Formula & Symmetry & System & measured & Functional & Remark & Result \\
\hline
fluorite-type platinum dialuminide & - & biaxial ε∥ = -2%, (001) plane & unstrained PtAl2 (Fm-3m): volume 17.20 Å³/atom (diffraction) & PBE & - & average volume per atom 17 Å³ per atom \\
MgLi2 & Fd-3m & -1% biaxial strain in the (001) plane & - & LDA & - & average DOS within approximately ±0.2 eV of the Fermi level 0.518 states/eV per atom; strain energy 0.672 meV/atom; mean in-plane stress (negative in compression) -0.545 GPa \\
Ge3Si3N8 & R3 & -1.2% biaxial strain in the (0001) plane & - & PET-OMAD-S (machine-learned potential) & - & strain energy 4.607 meV/atom; mean in-plane stress (negative in compression) -5.939 GPa \\
AgCs4LiO8V2 & Cm, no. 8 & +3% uniaxial strain parallel to [100] & - & PBEsol & - & computed direct band gap 3.070 eV \\
ClCuPSc & R3m, no. 160 & - & - & vdW-DF & - & total magnetic moment per atom 0.0 μB/atom \\
Ba3MnO6Rh & C2/c, no. 15 & - & - & PBE+U & - & lattice parameter along the a axis 9.692 Å; lattice constant b 10.19 Å; c-axis length 6.974 Å; β (conventional cell) 94.70 deg \\
Al2AsP & P3m1, no. 156 & [1-100], [0001] shear strain component = +2.4% & - & PBEsol & - & nearest-neighbor distance averaged over all atoms 2.393 Å; minimum distance from As to its nearest neighbors 2.427 Å; longest As–X distance (X = first-shell neighbor) 2.463 Å \\
6H-germanium carbide & P6_3mc, no. 186 & initialized in form 1 of P63mc & - & r2SCAN & - & Voigt–Reuss–Hill shear modulus 162.9 GPa; Hill Young's modulus EH 380.0 GPa; relative energy vs. the P3m1 polymorph -0.90 meV/atom; νH 0.167; empirically estimated Vickers hardness 24.59 GPa \\
CaF4Sr & P4/mmm, no. 123 & - & - & PBE & - & computed E_gap 6.8 eV \\
AlB2-type ScB2 & P6/mmm & +2% uniaxial strain along [11-20] & - & PBE & - & average DOS within approximately ±0.2 eV of the Fermi level 0.309 states/eV per atom; average electron speed at the Fermi level 5.930 10⁵ m/s; strain energy 5.798 meV/atom; uniaxial stress (tension positive) 9.159 GPa \\
PbSeSnTe & R3m, no. 160 & at 3 GPa & - & PBE & doubtful: the gap is so narrow that the bands may be crossed or inverted & computed E_gap 0.0 eV \\
epsilon-indium(II) selenide & - & biaxial ε∥ = -1.6%, (0001) plane & - & PBE+D3(BJ) & - & lowest ω_opt(Γ) (< 0 if imaginary) 17.23 cm^-1 \\
GeN6Si2Zn3 & P31m, no. 157 & +1.6% [11-20] uniaxial strain, lateral dimensions fixed & - & PBE & - & nearest-neighbor distance averaged over all atoms 1.817 Å; minimum distance from Ge to its nearest neighbors 1.788 Å; longest Ge–X distance (X = first-shell neighbor) 1.788 Å \\
3C-SiC & F-43m & +2% biaxial strain in the (111) plane & unstrained SiC (phase not stated): size of the birefringence 0.043 (visible); unstrained SiC (zincblende, F-43m): electronic permittivity 6.48, refractive index 2.6 & LDA & - & mean electronic dielectric constant ε∞ 7.086; n_avg (long-wavelength limit, mean over directions) 2.662; ne − no -0.036 \\
B12C2Ga & R-3m, no. 166 & - & - & PBE+D3(BJ) & - & computed E_gap 0.0 eV \\
CdCl2F2Rb2 & P4/mmm, no. 123 & - & - & PET-MAD-S 1.6+D3(BJ) (machine-learned potential) & - & c11 60.13 GPa; c12 23.11 GPa; c13 2.90 GPa; c33 25.73 GPa; c44 -0.88 GPa \\
Ge3N8Sn3 & Pm, no. 6 & biaxial ε∥ = +3%, (001) plane & - & PBEsol & - & longest Sn–X distance (X = first-shell neighbor) 2.078 Å; lattice strain perpendicular to the (001) planes -2.411 % \\
S7SeSn4 & R3m, no. 160 & - & - & PBE & - & c33 79.61 GPa; c44 21.70 GPa; νH 0.233; polycrystalline longitudinal sound velocity 3.992 km/s; vt (polycrystal) 2.356 km/s; θD from the mean sound velocity 266.0 K \\
AlGa2P3 & P3m1, no. 156 & +2% uniaxial strain parallel to [0001] & - & PET-OMAD-S (machine-learned potential) & - & strain energy 3.413 meV/atom; uniaxial stress (tension positive) 2.740 GPa \\
Ba2O6TiZr & P4/mmm, no. 123 & at 10 GPa & Ba2O6TiZr (alloy, Pm-3m) at ambient pressure: band gap 3.3 eV (diffuse reflectance) & PW91 & - & computed E_gap 1.9 eV \\
strontium tin oxide (SrSnO3) & R-3, no. 148 & -1% uniaxial strain parallel to [0001] & unstrained SrSnO3 (Pnma): volume 13.07 Å³/atom (diffraction) & rigid-ion Morse (force field) & - & average volume per atom 15 Å³ per atom \\
C4Si2TaTi5 & P-3m1, no. 164 & [1-100], [11-20] shear strain component = +2.25% & - & PET-OMat-S (machine-learned potential) & - & strain energy 2.288 meV/atom; tangential stress 2.646 GPa \\
PbSi3C2Ge2 & P3m1 & - & - & PET-OMAD-S (machine-learned potential) & - & E_f 0.2 eV per atom \\
PbSb2O6-type SrSb2O6 & P-31m & -3.6% biaxial strain in the (0001) plane, other dimensions held & - & RPBE+D3 & - & computed direct band gap 3.840 eV \\
B1 silver monobromide & - & - & Poisson's ratio 0.397 (NaCl type, polycrystal, Voigt average from single-crystal elastic constants), longitudinal speed of sound 2.9 km/s, Debye temperature 150 K & PBEsol & - & νH 0.406; polycrystalline longitudinal sound velocity 3.125 km/s; vt (polycrystal) 1.245 km/s; θD from the mean sound velocity 148.1 K \\
cubic ZrO2 & Fm-3m & at 9 GPa & ZrO2 (monoclinic, P21/c) at ambient pressure: smallest direct gap 5.3 eV (electron energy loss spectroscopy) & GW (G0W0 from PBE) & - & computed direct band gap 5.252 eV \\
PbS2Sn & R-3m, no. 166 & - & - & PBEsol & - & energy relative to the P4/mmm ordering -2.776 meV/atom \\
H4ScZr & R-3m, no. 166 & - & - & PBEsol & - & E_f -0.7 eV per atom \\
VRuS4 & P21/c & at 5 GPa & - & WC & - & average DOS within approximately ±0.4 eV of the Fermi level 0.305 states/eV per atom; degree of spin polarisation around EF 7.95 %; maximum site-projected spin moment 2.169 μB \\
B2NSb & P3m1, no. 156 & - & - & LDA & - & average DOS within approximately ±0.2 eV of the Fermi level 0.231 states/eV per atom; average electron speed at the Fermi level 4.206 10⁵ m/s \\
GeI3Tl & R3m, no. 160 & - & - & PBEsol & without LO-TO splitting & highest-frequency Γ mode without LO–TO splitting 102 cm^-1 \\
orthorhombic dicalcium silicide & - & - & band gap 0.9 eV (298 K) & PBE & - & computed E_gap 0.2 eV \\